Simulation summary

Compound; Symmetry; Case; Functional; Remark; Top optical phonon [cm⁻¹]; measured
cubic AlN; F-43m; -; PW91; without LO-TO splitting; 638; AlN (F-43m): highest zone-centre phonon = 646 cm⁻¹ (film, infrared spectroscopic ellipsometry)
LaAgLi; P-6m2; -; vdW-DF; without LO-TO splitting; 350; -
GeSn4C; P3m1; -; PET-OMAD-S (machine-learned potential); without LO-TO splitting; 568; -
GeSi3; P2_1/m; pressurized to 4.5 GPa; WC; without LO-TO splitting; 522; Si0.75Ge0.25 (diamond-type random alloy, Fd-3m): highest zone-centre phonon = 502 cm⁻¹ (film, 300 K, Raman scattering)
Si3C; P-4m2; -; GGA-PBEsol; without LO-TO splitting; 626; -
InBNSb; P3m1; -; GGA-PBEsol; without LO-TO splitting; 855; -
half-Heusler TaFeSb; F-43m; -; r²SCAN; without LO-TO splitting; 274; -
rock salt LiF; -; biaxial ε∥ = -0.5%, (001) plane; RPBE+D3; without LO-TO splitting; 264; unstrained LiF (Fm-3m): highest zone-centre phonon = 305.2 cm⁻¹
chalcopyrite ZnSnSb2; -; +0.8% [001] uniaxial strain; BLYP+D3; "doubtful: the differences between the cells may be largely numerical noise or rounding; without LO-TO splitting"; 196; -
SiC; Pmma; -; PET-OMAD-S (machine-learned potential); "doubtful: it relaxed to a cell whose proportions differ from the given one's by over 8%; without LO-TO splitting"; 935; SiC (3-layer polytype, F-43m): highest zone-centre phonon = 795 cm⁻¹ (Raman)
NaAlSi; P4/nmm; +1.5% [001] uniaxial strain; vdW-DF-cx; without LO-TO splitting; 398; -
Al3PAs2; P3m1; -; r2SCAN+rVV10; without LO-TO splitting; 437; -
WMo3N4; P-6m2; -; PET-MAD-S 1.6 (machine-learned potential); without LO-TO splitting; 610; -
Al2PN; P-4m2; pressurized to 2 GPa; GGA-PBE; without LO-TO splitting; 525; -
Ta2V2CN3; C2/m; -; MACE-MPA-0 (machine-learned potential); without LO-TO splitting; 714; -
AgAl; Pmmn; -; r²SCAN; without LO-TO splitting; 295; -